Computed values

hybrid DFT (HSE06) run on MgCd3Se4 (space group R3m) finished: average volume per atom = 28.3 Å^3/atom
GFN1-xTB (tight binding) run on SnSi5N8 (space group #82) finished: minimum optical phonon frequency ω_min at the Γ point (imaginary modes negative) = 113.7 cm^-1
DFT (r2SCAN) run on Pt3Ti (space group #59) (remark: doubtful: two programs disagree under PBEsol) finished: refractive index at a wavelength of 589 nm = 4.921, refractive index at a wavelength of 193 nm = 1.151
hybrid DFT (HSE06) run on Sc2S2Se (space group #71) (remark: doubtful: it includes the strain energy of another functional's geometry) finished: E_f = -2.07 eV atom⁻¹
r²SCAN+D3(BJ)-ATM run on BaSbTe2F (space group #14), using the BaSbSe2F cell parameters finished: DOS near EF (about ±0.4 eV) = 0.230 states/eV per atom
BLYP run on HfTa3Cr4 (space group P4/mmm) (remark: doubtful: it includes the strain energy of another functional's geometry) finished: E_f = 0.07 eV atom⁻¹
AM05 run on NiCo2CuSn4 (space group C2/m), on the lattice of NiAu2CuSn4 finished: DOS near EF (about ±0.2 eV) = 0.812 states/eV per atom
SOGGA run on GaInAg2Se4 (space group #82) finished: single-crystal elastic constant C11 = 47.43 GPa, single-crystal elastic constant C12 = 41.95 GPa, single-crystal elastic constant C13 = 9.34 GPa, single-crystal elastic constant C33 = 19.92 GPa, single-crystal elastic constant C44 = -0.79 GPa
HSE12s run on LaZn2SbAs (space group P4/nmm) finished: average volume per atom = 23.1 Å^3/atom
MACE-MPA-0 (machine-learned potential) run on Al2Cu3Mn (space group #123) (remark: not the ground state) finished: B0 = 126 GPa
DFT-PBEsol run on IrCu6 (space group C2/m) finished: average volume per atom = 11.8 Å^3/atom
CAM-B3LYP run on SnPbTeSe (space group #25), -1.5% axial strain along [100] at fixed cross-section finished: calculated direct gap Eg,dir = 2.691 eV
rev-vdW-DF2 run on nitronium nitrate (N2O5) (space group P63/mmc), at 2 GPa finished: average volume per atom = 10.9 Å^3/atom [experiment: N2O5 (P63/mmc) at ambient pressure: volume 11.89 Å³/atom (diffraction)]
r²SCAN+rVV10 run on Ru2N (space group I41/amd) finished: DOS near EF (about ±0.2 eV) = 1.176 states/eV per atom
DFT-PBEsol run on Al3Pt2 (space group #164), uniaxially strained by -2.4% along [0001] finished: minimum optical phonon frequency ω_min at the Γ point (imaginary modes negative) = 113.0 cm^-1
WC run on CuAg2NTe4 (space group #82) finished: DOS near EF (about ±0.4 eV) = 0.481 states/eV per atom
r²SCAN+D3(BJ) run on HfS2O6 (space group #164) (remark: doubtful: two programs disagree under rev-vdW-DF2) finished: lattice parameter c = 5.341 Å
DFT (r2SCAN) run on neptunium trihydride (space group #164), +2.4% (0001) biaxial strain finished: average volume per atom = 10.4 Å^3/atom
hybrid DFT (HSE06) run on CaCd3O4 (space group #65), -0.5% (001) biaxial strain finished: calculated electronic band gap = 1.55 eV
PET-OMAD-S (machine-learned potential) run on silver aluminum disulfide (space group #160) finished: Debye temperature from elastic constants = 329.1 K
r²SCAN+D3(BJ) run on 36H-carborundum (space group #156), -2.25% (0001) biaxial strain finished: average electron effective mass = 0.53 m₀ [experiment: unstrained SiC (phase not stated): electron mass 0.6 m_e]
MVS run on PdMnS2 (space group #166) finished: DOS near EF (about ±0.2 eV) = 0.442 states/eV per atom, average Fermi velocity = 3.790 10⁵ m/s, near-EF spin polarization = 17.93 %, largest local magnetic moment (spin contribution) = 3.153 μ_B
DFT (r2SCAN) run on SnFe2Zr (space group #225) (remark: doubtful: a missing or small moment may come from starting with too little spin, or none) finished: D_calc = 8.964 g/cc, nearest-neighbor distance averaged over all atoms = 2.685 Å, lattice parameter a = 6.200 Å, mean distance between the iron site and the 8 closest atoms = 2.685 Å
DFT (r2SCAN) run on GaNi2Co (space group #123), -2% (001) biaxial strain finished: lattice strain perpendicular to the (001) planes = 2.474 %